{"compound": "cubic ZnSc2S4", "space_group": "Fd-3m, #227", "method": "r²SCAN", "lattice thermal conductivity along the a axis at 300 K from the Boltzmann transport equation with r2SCAN [W/(m·K)]": 8.98, "lattice thermal conductivity along the b axis at 300 K (BTE, r2SCAN) [W/(m·K)]": 8.98, "κ_L,c(300 K) from DFT (r2SCAN) + phonon BTE [W/(m·K)]": 8.98, "phonon mean-free-path at a normalised accumulated thermal conductivity of 0.5 at 300 K (Peierls–Boltzmann equation, r²SCAN) [nm]": 130.3, "direction-averaged phonon thermal conductivity of the isotopically pure crystal at 300 K from the Boltzmann transport equation with r2SCAN [W/(m·K)]": 9.08, "four-phonon contribution to the total scattering rate of heat-carrying phonons at 300 K (BTE, r2SCAN) [%]": 6.3}
{"compound": "chalcopyrite MgSnAs2", "method": "r²SCAN+rVV10", "lattice thermal conductivity along the a axis at 300 K from the Boltzmann transport equation with r2SCAN [W/(m·K)]": 12.90, "lattice thermal conductivity along the b axis at 300 K (BTE, r2SCAN) [W/(m·K)]": 12.90, "κ_L,c(300 K) from DFT (r2SCAN) + phonon BTE [W/(m·K)]": 13.43, "phonon mean-free-path at a normalised accumulated thermal conductivity of 0.5 at 300 K (Peierls–Boltzmann equation, r²SCAN) [nm]": 281.9, "direction-averaged phonon thermal conductivity of the isotopically pure crystal at 300 K from the Boltzmann transport equation with r2SCAN [W/(m·K)]": 13.33, "four-phonon contribution to the total scattering rate of heat-carrying phonons at 300 K (BTE, r2SCAN) [%]": 11.0}
{"compound": "tetragonal La2GeS", "space_group": "I41/amd, #141", "method": "r²SCAN", "remark": "without scattering by electrons; metallic, and in good metals electrons carry most of the heat; the lattice part leaves out scattering by electrons, so may be too high", "lattice thermal conductivity along the a axis at 300 K from the Boltzmann transport equation with r2SCAN [W/(m·K)]": 10.44, "lattice thermal conductivity along the b axis at 300 K (BTE, r2SCAN) [W/(m·K)]": 10.44, "κ_L,c(300 K) from DFT (r2SCAN) + phonon BTE [W/(m·K)]": 8.75, "direction-averaged phonon thermal conductivity of the isotopically pure crystal at 300 K from the Boltzmann transport equation with r2SCAN [W/(m·K)]": 9.97, "κ_L along the highest-κ direction at 300 K (r2SCAN, BTE) [W/(m·K)]": 10.44}
{"compound": "wurtzite ZnTe", "space_group": "P63mc", "method": "r²SCAN", "lattice thermal conductivity along the a axis at 300 K from the Boltzmann transport equation with r2SCAN [W/(m·K)]": 15.68, "lattice thermal conductivity along the b axis at 300 K (BTE, r2SCAN) [W/(m·K)]": 15.68, "κ_L,c(300 K) from DFT (r2SCAN) + phonon BTE [W/(m·K)]": 16.15, "phonon mean-free-path at a normalised accumulated thermal conductivity of 0.5 at 300 K (Peierls–Boltzmann equation, r²SCAN) [nm]": 286.1, "direction-averaged phonon thermal conductivity of the isotopically pure crystal at 300 K from the Boltzmann transport equation with r2SCAN [W/(m·K)]": 16.41, "four-phonon contribution to the total scattering rate of heat-carrying phonons at 300 K (BTE, r2SCAN) [%]": 19.4, "measured": "ZnTe (F-43m): thermal conductivity 0.18 W/(cm K) (300 K, lattice part); ZnTe (cubic, F-43m): thermal conductivity 0.18 W/(cm K) (300 K)"}
{"compound": "1T-stannic selenide", "method": "r²SCAN+rVV10", "lattice thermal conductivity along the a axis at 300 K from the Boltzmann transport equation with r2SCAN [W/(m·K)]": 9.68, "lattice thermal conductivity along the b axis at 300 K (BTE, r2SCAN) [W/(m·K)]": 9.68, "κ_L,c(300 K) from DFT (r2SCAN) + phonon BTE [W/(m·K)]": 1.49, "phonon mean-free-path at a normalised accumulated thermal conductivity of 0.5 at 300 K (Peierls–Boltzmann equation, r²SCAN) [nm]": 31.6, "direction-averaged phonon thermal conductivity of the isotopically pure crystal at 300 K from the Boltzmann transport equation with r2SCAN [W/(m·K)]": 7.09, "four-phonon contribution to the total scattering rate of heat-carrying phonons at 300 K (BTE, r2SCAN) [%]": 5.0, "measured": "thermal conductivity 6.9 W/(m K) (single crystal, in the basal plane, 300 K, laser flash), thermal conductivity 0.9 W/(m K) (single crystal, along c, 300 K, laser flash)"}
{"compound": "orthorhombic Ca3GdTe4", "space_group": "Pmmm, #47", "method": "r²SCAN", "remark": "without scattering by electrons or spins; metallic, and in good metals electrons carry most of the heat; the lattice part leaves out scattering by electrons, so may be too high", "lattice thermal conductivity along the a axis at 300 K from the Boltzmann transport equation with r2SCAN [W/(m·K)]": 7.61, "lattice thermal conductivity along the b axis at 300 K (BTE, r2SCAN) [W/(m·K)]": 11.16, "κ_L,c(300 K) from DFT (r2SCAN) + phonon BTE [W/(m·K)]": 7.63, "direction-averaged phonon thermal conductivity of the isotopically pure crystal at 300 K from the Boltzmann transport equation with r2SCAN [W/(m·K)]": 9.08, "κ_L along the highest-κ direction at 300 K (r2SCAN, BTE) [W/(m·K)]": 11.16}
{"compound": "TlWSbO6", "space_group": "Ima2", "method": "r²SCAN", "lattice thermal conductivity along the a axis at 300 K from the Boltzmann transport equation with r2SCAN [W/(m·K)]": 2.02, "lattice thermal conductivity along the b axis at 300 K (BTE, r2SCAN) [W/(m·K)]": 1.66, "κ_L,c(300 K) from DFT (r2SCAN) + phonon BTE [W/(m·K)]": 1.41, "phonon mean-free-path at a normalised accumulated thermal conductivity of 0.5 at 300 K (Peierls–Boltzmann equation, r²SCAN) [nm]": 2.8, "direction-averaged phonon thermal conductivity of the isotopically pure crystal at 300 K from the Boltzmann transport equation with r2SCAN [W/(m·K)]": 1.70, "four-phonon contribution to the total scattering rate of heat-carrying phonons at 300 K (BTE, r2SCAN) [%]": 11.7}
{"compound": "zinc-blende GeSi", "space_group": "F-43m", "method": "r²SCAN+rVV10", "lattice thermal conductivity along the a axis at 300 K from the Boltzmann transport equation with r2SCAN [W/(m·K)]": 135.95, "lattice thermal conductivity along the b axis at 300 K (BTE, r2SCAN) [W/(m·K)]": 135.95, "κ_L,c(300 K) from DFT (r2SCAN) + phonon BTE [W/(m·K)]": 135.95, "phonon mean-free-path at a normalised accumulated thermal conductivity of 0.5 at 300 K (Peierls–Boltzmann equation, r²SCAN) [nm]": 840.3, "direction-averaged phonon thermal conductivity of the isotopically pure crystal at 300 K from the Boltzmann transport equation with r2SCAN [W/(m·K)]": 202.83, "four-phonon contribution to the total scattering rate of heat-carrying phonons at 300 K (BTE, r2SCAN) [%]": 12.5}
{"compound": "monoclinic ordered Sr0.5Ca0.5TiGeO5", "space_group": "P21, #4", "method": "r²SCAN", "lattice thermal conductivity along the a axis at 300 K from the Boltzmann transport equation with r2SCAN [W/(m·K)]": 3.42, "lattice thermal conductivity along the b axis at 300 K (BTE, r2SCAN) [W/(m·K)]": 3.27, "κ_L,c(300 K) from DFT (r2SCAN) + phonon BTE [W/(m·K)]": 2.90, "phonon mean-free-path at a normalised accumulated thermal conductivity of 0.5 at 300 K (Peierls–Boltzmann equation, r²SCAN) [nm]": 15.6, "direction-averaged phonon thermal conductivity of the isotopically pure crystal at 300 K from the Boltzmann transport equation with r2SCAN [W/(m·K)]": 3.29, "four-phonon contribution to the total scattering rate of heat-carrying phonons at 300 K (BTE, r2SCAN) [%]": 6.8}
{"compound": "monoclinic Cu2GaS3", "space_group": "Cc, #9", "method": "r²SCAN", "remark": "without scattering by electrons; metallic, and in good metals electrons carry most of the heat; the lattice part leaves out scattering by electrons, so may be too high", "lattice thermal conductivity along the a axis at 300 K from the Boltzmann transport equation with r2SCAN [W/(m·K)]": 17.00, "lattice thermal conductivity along the b axis at 300 K (BTE, r2SCAN) [W/(m·K)]": 15.89, "κ_L,c(300 K) from DFT (r2SCAN) + phonon BTE [W/(m·K)]": 18.26, "direction-averaged phonon thermal conductivity of the isotopically pure crystal at 300 K from the Boltzmann transport equation with r2SCAN [W/(m·K)]": 17.07, "κ_L along the highest-κ direction at 300 K (r2SCAN, BTE) [W/(m·K)]": 18.38}
{"compound": "monoclinic Sc2GeTe4", "space_group": "C2/m, #12", "method": "r²SCAN+rVV10", "lattice thermal conductivity along the a axis at 300 K from the Boltzmann transport equation with r2SCAN [W/(m·K)]": 1.05, "lattice thermal conductivity along the b axis at 300 K (BTE, r2SCAN) [W/(m·K)]": 1.36, "κ_L,c(300 K) from DFT (r2SCAN) + phonon BTE [W/(m·K)]": 1.10, "phonon mean-free-path at a normalised accumulated thermal conductivity of 0.5 at 300 K (Peierls–Boltzmann equation, r²SCAN) [nm]": 11.6, "direction-averaged phonon thermal conductivity of the isotopically pure crystal at 300 K from the Boltzmann transport equation with r2SCAN [W/(m·K)]": 1.17, "four-phonon contribution to the total scattering rate of heat-carrying phonons at 300 K (BTE, r2SCAN) [%]": 13.0}
{"compound": "tetragonal CuGa2AsSe2", "space_group": "I-4m2, #119", "method": "r²SCAN+rVV10", "lattice thermal conductivity along the a axis at 300 K from the Boltzmann transport equation with r2SCAN [W/(m·K)]": 11.76, "lattice thermal conductivity along the b axis at 300 K (BTE, r2SCAN) [W/(m·K)]": 11.76, "κ_L,c(300 K) from DFT (r2SCAN) + phonon BTE [W/(m·K)]": 8.14, "phonon mean-free-path at a normalised accumulated thermal conductivity of 0.5 at 300 K (Peierls–Boltzmann equation, r²SCAN) [nm]": 130.3, "direction-averaged phonon thermal conductivity of the isotopically pure crystal at 300 K from the Boltzmann transport equation with r2SCAN [W/(m·K)]": 10.70, "four-phonon contribution to the total scattering rate of heat-carrying phonons at 300 K (BTE, r2SCAN) [%]": 14.0}
{"compound": "tetragonal ordered Mg0.5Cd0.5Se", "space_group": "P-4m2, #115", "method": "r²SCAN", "lattice thermal conductivity along the a axis at 300 K from the Boltzmann transport equation with r2SCAN [W/(m·K)]": 8.04, "lattice thermal conductivity along the b axis at 300 K (BTE, r2SCAN) [W/(m·K)]": 8.04, "κ_L,c(300 K) from DFT (r2SCAN) + phonon BTE [W/(m·K)]": 6.63, "phonon mean-free-path at a normalised accumulated thermal conductivity of 0.5 at 300 K (Peierls–Boltzmann equation, r²SCAN) [nm]": 85.9, "direction-averaged phonon thermal conductivity of the isotopically pure crystal at 300 K from the Boltzmann transport equation with r2SCAN [W/(m·K)]": 7.84, "four-phonon contribution to the total scattering rate of heat-carrying phonons at 300 K (BTE, r2SCAN) [%]": 20.2}
{"compound": "monoclinic Mg2CdTe3", "space_group": "Cc, #9", "method": "r²SCAN", "lattice thermal conductivity along the a axis at 300 K from the Boltzmann transport equation with r2SCAN [W/(m·K)]": 5.16, "lattice thermal conductivity along the b axis at 300 K (BTE, r2SCAN) [W/(m·K)]": 4.73, "κ_L,c(300 K) from DFT (r2SCAN) + phonon BTE [W/(m·K)]": 5.35, "phonon mean-free-path at a normalised accumulated thermal conductivity of 0.5 at 300 K (Peierls–Boltzmann equation, r²SCAN) [nm]": 176.4, "direction-averaged phonon thermal conductivity of the isotopically pure crystal at 300 K from the Boltzmann transport equation with r2SCAN [W/(m·K)]": 5.10, "four-phonon contribution to the total scattering rate of heat-carrying phonons at 300 K (BTE, r2SCAN) [%]": 16.7}
{"compound": "rhombohedral scandium carbodiimide", "space_group": "R-3c, #167", "method": "r²SCAN", "lattice thermal conductivity along the a axis at 300 K from the Boltzmann transport equation with r2SCAN [W/(m·K)]": 4.11, "lattice thermal conductivity along the b axis at 300 K (BTE, r2SCAN) [W/(m·K)]": 4.11, "κ_L,c(300 K) from DFT (r2SCAN) + phonon BTE [W/(m·K)]": 6.43, "phonon mean-free-path at a normalised accumulated thermal conductivity of 0.5 at 300 K (Peierls–Boltzmann equation, r²SCAN) [nm]": 15.8, "direction-averaged phonon thermal conductivity of the isotopically pure crystal at 300 K from the Boltzmann transport equation with r2SCAN [W/(m·K)]": 4.89, "four-phonon contribution to the total scattering rate of heat-carrying phonons at 300 K (BTE, r2SCAN) [%]": 39.4}
{"compound": "Hg2Zn2TeS3", "space_group": "C2", "method": "r²SCAN+rVV10", "lattice thermal conductivity along the a axis at 300 K from the Boltzmann transport equation with r2SCAN [W/(m·K)]": 0.78, "lattice thermal conductivity along the b axis at 300 K (BTE, r2SCAN) [W/(m·K)]": 0.76, "κ_L,c(300 K) from DFT (r2SCAN) + phonon BTE [W/(m·K)]": 0.71, "phonon mean-free-path at a normalised accumulated thermal conductivity of 0.5 at 300 K (Peierls–Boltzmann equation, r²SCAN) [nm]": 8.4, "direction-averaged phonon thermal conductivity of the isotopically pure crystal at 300 K from the Boltzmann transport equation with r2SCAN [W/(m·K)]": 0.75, "four-phonon contribution to the total scattering rate of heat-carrying phonons at 300 K (BTE, r2SCAN) [%]": 31.8}
{"compound": "orthorhombic K2Zn5As4", "space_group": "Cmcm, #63", "method": "r²SCAN+rVV10", "lattice thermal conductivity along the a axis at 300 K from the Boltzmann transport equation with r2SCAN [W/(m·K)]": 1.69, "lattice thermal conductivity along the b axis at 300 K (BTE, r2SCAN) [W/(m·K)]": 1.33, "κ_L,c(300 K) from DFT (r2SCAN) + phonon BTE [W/(m·K)]": 1.61, "phonon mean-free-path at a normalised accumulated thermal conductivity of 0.5 at 300 K (Peierls–Boltzmann equation, r²SCAN) [nm]": 24.5, "direction-averaged phonon thermal conductivity of the isotopically pure crystal at 300 K from the Boltzmann transport equation with r2SCAN [W/(m·K)]": 1.55, "four-phonon contribution to the total scattering rate of heat-carrying phonons at 300 K (BTE, r2SCAN) [%]": 7.8}
{"compound": "NaInS2", "space_group": "R-3m", "method": "r²SCAN", "lattice thermal conductivity along the a axis at 300 K from the Boltzmann transport equation with r2SCAN [W/(m·K)]": 3.36, "lattice thermal conductivity along the b axis at 300 K (BTE, r2SCAN) [W/(m·K)]": 3.36, "κ_L,c(300 K) from DFT (r2SCAN) + phonon BTE [W/(m·K)]": 1.89, "phonon mean-free-path at a normalised accumulated thermal conductivity of 0.5 at 300 K (Peierls–Boltzmann equation, r²SCAN) [nm]": 11.9, "direction-averaged phonon thermal conductivity of the isotopically pure crystal at 300 K from the Boltzmann transport equation with r2SCAN [W/(m·K)]": 2.87, "proportion of the scattering of heat-conducting phonons due to four-phonon processes at 300 K with the r²SCAN meta-GGA [%]": 9.5}
{"compound": "orthorhombic calcium selenite", "space_group": "Pnma, #62", "method": "r²SCAN", "lattice thermal conductivity along the a axis at 300 K from the Boltzmann transport equation with r2SCAN [W/(m·K)]": 4.50, "lattice thermal conductivity along the b axis at 300 K (BTE, r2SCAN) [W/(m·K)]": 5.24, "κ_L,c(300 K) from DFT (r2SCAN) + phonon BTE [W/(m·K)]": 4.98, "phonon mean-free-path at a normalised accumulated thermal conductivity of 0.5 at 300 K (Peierls–Boltzmann equation, r²SCAN) [nm]": 20.3, "direction-averaged phonon thermal conductivity of the isotopically pure crystal at 300 K from the Boltzmann transport equation with r2SCAN [W/(m·K)]": 4.98, "four-phonon contribution to the total scattering rate of heat-carrying phonons at 300 K (BTE, r2SCAN) [%]": 6.1}
{"compound": "cubic ordered Hg0.75Zn0.25S", "space_group": "P-43m, #215", "method": "r²SCAN+rVV10", "lattice thermal conductivity along the a axis at 300 K from the Boltzmann transport equation with r2SCAN [W/(m·K)]": 0.56, "lattice thermal conductivity along the b axis at 300 K (BTE, r2SCAN) [W/(m·K)]": 0.56, "κ_L,c(300 K) from DFT (r2SCAN) + phonon BTE [W/(m·K)]": 0.56, "phonon mean-free-path at a normalised accumulated thermal conductivity of 0.5 at 300 K (Peierls–Boltzmann equation, r²SCAN) [nm]": 4.7, "direction-averaged phonon thermal conductivity of the isotopically pure crystal at 300 K from the Boltzmann transport equation with r2SCAN [W/(m·K)]": 0.56, "four-phonon contribution to the total scattering rate of heat-carrying phonons at 300 K (BTE, r2SCAN) [%]": 43.6}
{"compound": "zincblende zinc polonide", "method": "r²SCAN", "lattice thermal conductivity along the a axis at 300 K from the Boltzmann transport equation with r2SCAN [W/(m·K)]": 10.38, "lattice thermal conductivity along the b axis at 300 K (BTE, r2SCAN) [W/(m·K)]": 10.38, "κ_L,c(300 K) from DFT (r2SCAN) + phonon BTE [W/(m·K)]": 10.38, "phonon mean-free-path at a normalised accumulated thermal conductivity of 0.5 at 300 K (Peierls–Boltzmann equation, r²SCAN) [nm]": 218.2, "direction-averaged phonon thermal conductivity of the isotopically pure crystal at 300 K from the Boltzmann transport equation with r2SCAN [W/(m·K)]": 10.53, "four-phonon contribution to the total scattering rate of heat-carrying phonons at 300 K (BTE, r2SCAN) [%]": 36.4}
{"compound": "tetragonal Hg2GeSe4", "space_group": "I-4, #82", "method": "r²SCAN+rVV10", "lattice thermal conductivity along the a axis at 300 K from the Boltzmann transport equation with r2SCAN [W/(m·K)]": 1.20, "lattice thermal conductivity along the b axis at 300 K (BTE, r2SCAN) [W/(m·K)]": 1.20, "κ_L,c(300 K) from DFT (r2SCAN) + phonon BTE [W/(m·K)]": 0.89, "phonon mean-free-path at a normalised accumulated thermal conductivity of 0.5 at 300 K (Peierls–Boltzmann equation, r²SCAN) [nm]": 65.3, "direction-averaged phonon thermal conductivity of the isotopically pure crystal at 300 K from the Boltzmann transport equation with r2SCAN [W/(m·K)]": 1.11, "four-phonon contribution to the total scattering rate of heat-carrying phonons at 300 K (BTE, r2SCAN) [%]": 17.9}
{"compound": "tetragonal ordered AgIn0.5Ga0.5Te2", "space_group": "I-4, #82", "method": "r²SCAN", "lattice thermal conductivity along the a axis at 300 K from the Boltzmann transport equation with r2SCAN [W/(m·K)]": 1.68, "lattice thermal conductivity along the b axis at 300 K (BTE, r2SCAN) [W/(m·K)]": 1.68, "κ_L,c(300 K) from DFT (r2SCAN) + phonon BTE [W/(m·K)]": 1.64, "phonon mean-free-path at a normalised accumulated thermal conductivity of 0.5 at 300 K (Peierls–Boltzmann equation, r²SCAN) [nm]": 106.4, "direction-averaged phonon thermal conductivity of the isotopically pure crystal at 300 K from the Boltzmann transport equation with r2SCAN [W/(m·K)]": 1.68, "four-phonon contribution to the total scattering rate of heat-carrying phonons at 300 K (BTE, r2SCAN) [%]": 25.1}
{"compound": "rhombohedral SrBi2Te4", "space_group": "R-3m, #166", "method": "r²SCAN+rVV10", "lattice thermal conductivity along the a axis at 300 K from the Boltzmann transport equation with r2SCAN [W/(m·K)]": 2.38, "lattice thermal conductivity along the b axis at 300 K (BTE, r2SCAN) [W/(m·K)]": 2.38, "κ_L,c(300 K) from DFT (r2SCAN) + phonon BTE [W/(m·K)]": 0.82, "phonon mean-free-path at a normalised accumulated thermal conductivity of 0.5 at 300 K (Peierls–Boltzmann equation, r²SCAN) [nm]": 28.9, "direction-averaged phonon thermal conductivity of the isotopically pure crystal at 300 K from the Boltzmann transport equation with r2SCAN [W/(m·K)]": 1.87, "four-phonon contribution to the total scattering rate of heat-carrying phonons at 300 K (BTE, r2SCAN) [%]": 8.1}
{"compound": "wurtzite GaP", "space_group": "P63mc", "method": "r²SCAN", "lattice thermal conductivity along the a axis at 300 K from the Boltzmann transport equation with r2SCAN [W/(m·K)]": 110.96, "lattice thermal conductivity along the b axis at 300 K (BTE, r2SCAN) [W/(m·K)]": 110.96, "κ_L,c(300 K) from DFT (r2SCAN) + phonon BTE [W/(m·K)]": 103.23, "phonon mean-free-path at a normalised accumulated thermal conductivity of 0.5 at 300 K (Peierls–Boltzmann equation, r²SCAN) [nm]": 1086.9, "direction-averaged phonon thermal conductivity of the isotopically pure crystal at 300 K from the Boltzmann transport equation with r2SCAN [W/(m·K)]": 119.41, "four-phonon contribution to the total scattering rate of heat-carrying phonons at 300 K (BTE, r2SCAN) [%]": 19.1, "measured": "GaP (F-43m): thermal conductivity 77 W/(m K) (300 K, handbook value); GaP (zincblende, F-43m): thermal conductivity 0.8 W/(cm K), or 80 W/(m K) (300 K)"}
{"compound": "orthorhombic La2InTe", "space_group": "Cmcm, #63", "method": "r²SCAN", "remark": "without scattering by electrons; metallic, and in good metals electrons carry most of the heat; the lattice part leaves out scattering by electrons, so may be too high", "lattice thermal conductivity along the a axis at 300 K from the Boltzmann transport equation with r2SCAN [W/(m·K)]": 8.27, "lattice thermal conductivity along the b axis at 300 K (BTE, r2SCAN) [W/(m·K)]": 2.85, "κ_L,c(300 K) from DFT (r2SCAN) + phonon BTE [W/(m·K)]": 8.40, "direction-averaged phonon thermal conductivity of the isotopically pure crystal at 300 K from the Boltzmann transport equation with r2SCAN [W/(m·K)]": 6.56, "κ_L along the highest-κ direction at 300 K (r2SCAN, BTE) [W/(m·K)]": 8.40}
{"compound": "tetragonal lithium calcium orthosilicate", "space_group": "I-42m, #121", "method": "r²SCAN", "lattice thermal conductivity along the a axis at 300 K from the Boltzmann transport equation with r2SCAN [W/(m·K)]": 8.98, "lattice thermal conductivity along the b axis at 300 K (BTE, r2SCAN) [W/(m·K)]": 8.98, "κ_L,c(300 K) from DFT (r2SCAN) + phonon BTE [W/(m·K)]": 5.83, "phonon mean-free-path at a normalised accumulated thermal conductivity of 0.5 at 300 K (Peierls–Boltzmann equation, r²SCAN) [nm]": 20.1, "direction-averaged phonon thermal conductivity of the isotopically pure crystal at 300 K from the Boltzmann transport equation with r2SCAN [W/(m·K)]": 8.08, "four-phonon contribution to the total scattering rate of heat-carrying phonons at 300 K (BTE, r2SCAN) [%]": 11.9}
{"compound": "triclinic CaZrGeO5", "space_group": "P-1, #2", "method": "r²SCAN", "lattice thermal conductivity along the a axis at 300 K from the Boltzmann transport equation with r2SCAN [W/(m·K)]": 2.54, "lattice thermal conductivity along the b axis at 300 K (BTE, r2SCAN) [W/(m·K)]": 2.91, "κ_L,c(300 K) from DFT (r2SCAN) + phonon BTE [W/(m·K)]": 2.71, "phonon mean-free-path at a normalised accumulated thermal conductivity of 0.5 at 300 K (Peierls–Boltzmann equation, r²SCAN) [nm]": 5.9, "direction-averaged phonon thermal conductivity of the isotopically pure crystal at 300 K from the Boltzmann transport equation with r2SCAN [W/(m·K)]": 2.79, "four-phonon contribution to the total scattering rate of heat-carrying phonons at 300 K (BTE, r2SCAN) [%]": 13.0}
{"compound": "PrSmTe3", "space_group": "Pnma", "method": "r²SCAN", "lattice thermal conductivity along the a axis at 300 K from the Boltzmann transport equation with r2SCAN [W/(m·K)]": 1.61, "lattice thermal conductivity along the b axis at 300 K (BTE, r2SCAN) [W/(m·K)]": 2.28, "κ_L,c(300 K) from DFT (r2SCAN) + phonon BTE [W/(m·K)]": 1.37, "phonon mean-free-path at a normalised accumulated thermal conductivity of 0.5 at 300 K (Peierls–Boltzmann equation, r²SCAN) [nm]": 14.9, "direction-averaged phonon thermal conductivity of the isotopically pure crystal at 300 K from the Boltzmann transport equation with r2SCAN [W/(m·K)]": 1.79, "proportion of the scattering of heat-conducting phonons due to four-phonon processes at 300 K with the r²SCAN meta-GGA [%]": 7.9}
{"compound": "Mg2Ga2SeS4", "space_group": "P-3m1", "method": "r²SCAN+rVV10", "lattice thermal conductivity along the a axis at 300 K from the Boltzmann transport equation with r2SCAN [W/(m·K)]": 13.10, "lattice thermal conductivity along the b axis at 300 K (BTE, r2SCAN) [W/(m·K)]": 13.10, "phonon mean-free-path at a normalised accumulated thermal conductivity of 0.5 at 300 K (Peierls–Boltzmann equation, r²SCAN) [nm]": 43.4, "four-phonon contribution to the total scattering rate of heat-carrying phonons at 300 K (BTE, r2SCAN) [%]": 6.5}
{"compound": "rutile magnesium difluoride", "space_group": "P42/mnm, #136", "method": "r²SCAN", "lattice thermal conductivity along the a axis at 300 K from the Boltzmann transport equation with r2SCAN [W/(m·K)]": 18.68, "lattice thermal conductivity along the b axis at 300 K (BTE, r2SCAN) [W/(m·K)]": 18.68, "κ_L,c(300 K) from DFT (r2SCAN) + phonon BTE [W/(m·K)]": 29.82, "phonon mean-free-path at a normalised accumulated thermal conductivity of 0.5 at 300 K (Peierls–Boltzmann equation, r²SCAN) [nm]": 15.6, "direction-averaged phonon thermal conductivity of the isotopically pure crystal at 300 K from the Boltzmann transport equation with r2SCAN [W/(m·K)]": 22.73, "four-phonon contribution to the total scattering rate of heat-carrying phonons at 300 K (BTE, r2SCAN) [%]": 8.1, "measured": "thermal conductivity 21 W/(m K) (single crystal, in the basal plane), thermal conductivity 21 W/(m K) (rutile, single crystal, along c, 300 K)"}
{"compound": "rhombohedral ZnInAsS", "space_group": "R3m, #160", "method": "r²SCAN", "lattice thermal conductivity along the a axis at 300 K from the Boltzmann transport equation with r2SCAN [W/(m·K)]": 7.17, "lattice thermal conductivity along the b axis at 300 K (BTE, r2SCAN) [W/(m·K)]": 7.17, "κ_L,c(300 K) from DFT (r2SCAN) + phonon BTE [W/(m·K)]": 7.63, "phonon mean-free-path at a normalised accumulated thermal conductivity of 0.5 at 300 K (Peierls–Boltzmann equation, r²SCAN) [nm]": 98.1, "direction-averaged phonon thermal conductivity of the isotopically pure crystal at 300 K from the Boltzmann transport equation with r2SCAN [W/(m·K)]": 7.36, "four-phonon contribution to the total scattering rate of heat-carrying phonons at 300 K (BTE, r2SCAN) [%]": 17.3}